{"compound": "MgZnO2", "space_group": "P3m1", "system": "+3% uniaxial strain along [11-20], other dimensions held", "expt.": "MgZnO2 (alloy, P63mc): band gap = 4.5 eV (film)", "method": "PBE0", "theoretical smallest direct gap [eV]": 4.084}
{"compound": "NaMgAs", "space_group": "P63/mmc", "method": "DFT (PBE)", "theoretical smallest direct gap [eV]": 0.435}
{"compound": "GeSn₂SiO₈", "space_group": "#12", "method": "DFT (r2SCAN)", "theoretical smallest direct gap [eV]": 1.799}
{"compound": "alpha-PbO2-type tin dioxide", "system": "(010) biaxial strain, ε = +2%", "expt.": "SnO2 (Pbcn): band gap = 3.74 eV (film, optical transmission)", "method": "DFT (r2SCAN)", "theoretical smallest direct gap [eV]": 1.680}
{"compound": "Al₂B₂N₃P", "space_group": "#25", "method": "DFT (PBEsol)", "theoretical smallest direct gap [eV]": 1.981}
{"compound": "AlBN₂", "space_group": "#25", "method": "rev-vdW-DF2", "theoretical smallest direct gap [eV]": 2.767}
{"compound": "germanium dioxide", "space_group": "#56", "system": "(001) biaxial strain, ε = +3%", "expt.": "unstrained GeO2 (rutile, P42/mnm): band gap = 4.68 eV (10 K, optical absorption)", "method": "LAK", "theoretical smallest direct gap [eV]": 3.757}
{"compound": "Mg3ZnSi2O8", "space_group": "R-3m", "system": "+2.4% biaxial strain in the (0001) plane, other dimensions held", "method": "HSE06@PBE", "theoretical smallest direct gap [eV]": 4.898}
{"compound": "GeSi3O8", "space_group": "C2", "system": "-1.6% biaxial strain in the (100) plane", "method": "DFT (PBEsol)", "theoretical smallest direct gap [eV]": 4.765}
{"compound": "InGa2N3", "space_group": "Cm", "method": "HSE06@PBE", "theoretical smallest direct gap [eV]": 1.851}
{"compound": "SnGeSi₂O₈", "space_group": "#71", "method": "PBE+U", "theoretical smallest direct gap [eV]": 2.539}
{"compound": "Cs₄P₃Br₃", "space_group": "#8", "method": "r²SCAN+rVV10", "theoretical smallest direct gap [eV]": 2.316}
{"compound": "BaCaTi₂O₆", "space_group": "#123", "method": "DFT (PBEsol)", "theoretical smallest direct gap [eV]": 2.068}
{"compound": "MgCdZnO₃", "space_group": "#156", "method": "GW (G₀W₀@PBE)", "theoretical smallest direct gap [eV]": 2.406}
{"compound": "ScGaN₂", "space_group": "#156", "method": "DFT-LDA", "theoretical smallest direct gap [eV]": 2.414}
{"compound": "CaCdF₄", "space_group": "#123", "system": "(100) biaxial strain, ε = -0.8%", "method": "DFT (PBE)", "theoretical smallest direct gap [eV]": 4.280}